Simulation summary

| formula | space group | case | lab value | theory | remark | result |
|---|---|---|---|---|---|---|
| Zn2Mo3O8 | #186 | - | smallest direct gap = 1.9 eV (single crystal, photoelectrochemical photocurrent spectrum) | QSGW | - | least direct gap by QSGW 3.51 eV |
| B32 lithium aluminide | - | - | - | DFT-r2SCAN | - | shear modulus 40 GPa; Young's modulus 94 GPa |
| Ca5Zr3F22 | #18 | - | - | r²SCAN+rVV10 | - | density 4.12 g/cm³; energy above competing phases -10 meV/atom; cohesive energy 5.84 eV/atom |
| Ag2AuSbS4 | I-42m | - | - | DFT-HSE06 | - | energy of formation -0.10 eV per atom |
| Sr2AgGe2(20-1) slab | #12 | - | - | RPBE | - | adsorption energy of N by RPBE 0.12 eV |
| Cs2SiP2 | #72 | - | - | DFT-HSE06 | - | calculated least direct gap 2.46 eV; calculated band gap with spin-orbit coupling 2.03 eV; density 3.52 g/cm³; energy above competing phases -135 meV/atom |
| Sc2AuZn16(01-11) slab | #160 | - | - | DFT-r2SCAN | - | surface energy 1.19 J/m² |
| C8O4Se2 | #58 | - | - | r²SCAN+rVV10 | - | net moment 0.00 μB per atom |
| SrAl2SiO3N2 | #19 | - | density = 3.701 g/cm³ (orthorhombic, calculated from lattice parameters) | DFT-r2SCAN | - | density 3.63 g/cm³; energy above competing phases 3 meV/atom; cohesive energy 6.08 eV/atom |
| VIn17Al18P36 | Pm | - | - | DFT-PBEsol | - | density 3.68 g/cm³; energy above competing phases 44 meV/atom |
| LuBi2O4I(001) slab | #123 | - | - | DFT-r2SCAN | may be polar | surface energy 0.81 J/m² |
| L12 YPd3 | - | - | - | DFT-r2SCAN | - | density 9.87 g/cm³; energy above competing phases -109 meV/atom; cohesive energy 4.99 eV/atom; states at Fermi level 0.31 per eV per atom |
| ZrVCo(001) slab | #38 | - | - | DFT-r2SCAN | - | surface energy 2.24 J/m² |
| ErB2C2 | P4/mbm | (101) surface | - | DFT-r2SCAN | - | work function 2.95 eV |
| CsCuO | #63 | - | - | r²SCAN+rVV10 | - | bulk modulus 24 GPa |
| Bi2Si3O9 | #176 | - | - | r²SCAN0 | - | calculated least direct gap 6.42 eV; density 5.64 g/cm³; energy above competing phases 0 meV/atom |